Calculated properties

When cubic Ne (space group Fm-3m) is calculated with rVV10 (remark: doubtful: two programs disagree under rVV10), the mean atomic volume is 19 A^3/atom. We ran GGA-PBEsol on hexagonal HgSe (space group P63/mmc) and found that its mean atomic volume is 28 A^3/atom. Experimentally, HgSe (F-43m) has a volume of 28.15 Å³/atom (diffraction). We ran MACE-MPA-0 (machine-learned potential) on cubic BCu2Pd6 (space group Fm-3m) and found that its mean atomic volume is 14 A^3/atom. When trigonal AsB2In2N3 (space group P3m1) is calculated with rev-vdW-DF2, the mean atomic volume is 15 A^3/atom. When tetragonal GaLiS4Zn2 (space group I-42m) ((100)-plane biaxial strain: -2.4%) is calculated with HSE, the mean atomic volume is 19 A^3/atom. When MgSnH6 (space group P312) is calculated with WC, the mean atomic volume is 10 A^3/atom. We ran GGA-PBEsol on monoclinic ordered Hf0.5Zr0.5TiCN (space group C2/m) and found that its mean atomic volume is 11 A^3/atom. We ran r²SCAN on orthorhombic Bi2O6Te (space group Cmce) and found that its mean atomic volume is 13 A^3/atom. When rhombohedral ordered InP0.4As0.4Sb0.2 (space group R3m) is calculated with PET-OMAD-S (machine-learned potential), the mean atomic volume is 28 A^3/atom. When cubic Cl3Mo (space group Pm-3m) (1.5 GPa) is calculated with SCAN, the mean atomic volume is 26 A^3/atom. In experiments on Cl3Mo (C2/c) at ambient pressure, the volume is 22.32 Å³/atom (diffraction). We ran GGA-PBEsol on hexagonal C40 Si2Ti and found that its mean atomic volume is 14 A^3/atom. In experiments on Si2Ti (Fddd), the volume is 14.14 Å³/atom (diffraction). We ran GGA-PBEsol on Cs2KCoF6 (space group Fm-3m) and found that its mean atomic volume is 18 A^3/atom. When rhombohedral Cl6NiRa (space group R-3m) is calculated with PET-MAD-S 1.6 (machine-learned potential), the mean atomic volume is 26 A^3/atom. We ran r²SCAN on PdAuIn (space group Imma) and found that its mean atomic volume is 21 A^3/atom. When tetragonal CdF4Pb (space group P4/mmm) (5 GPa) is calculated with mBEEF, the mean atomic volume is 15 A^3/atom. When orthorhombic F6NO2Pt (space group Cmmm) (6 GPa) is calculated with r2SCAN+D3(BJ), the mean atomic volume is 11 A^3/atom. We ran r²SCAN on Mn5Ni (space group Amm2) and found that its mean atomic volume is 10 A^3/atom. When Ni2PtAl3 (space group P3m1) (-1% biaxial strain in the (10-10) plane) is calculated with rVV10, the mean atomic volume is 14 A^3/atom. We ran GGA-PBEsol on Sn3ZnN2 (space group P63/mmc) and found that its mean atomic volume is 16 A^3/atom. We ran GGA-PBEsol on trigonal F6KLiV (space group P312) and found that its mean atomic volume is 13 A^3/atom. When orthorhombic GaO4V (space group Cmcm) is calculated with GGA-PBEsol, the mean atomic volume is 12 A^3/atom. We ran r²SCAN on hexagonal AgSrZn (space group P-62m) and found that its mean atomic volume is 25 A^3/atom. When tetragonal ordered PbS0.25Te0.75 (space group P4/mmm) is calculated with GGA-PBEsol, the mean atomic volume is 32 A^3/atom. When alpha-CF4 (2 GPa) is calculated with rev-vdW-DF2, the mean atomic volume is 11 A^3/atom. As measured, CF4 (C2/c) at ambient pressure has a volume of 13.32 Å³/atom (diffraction).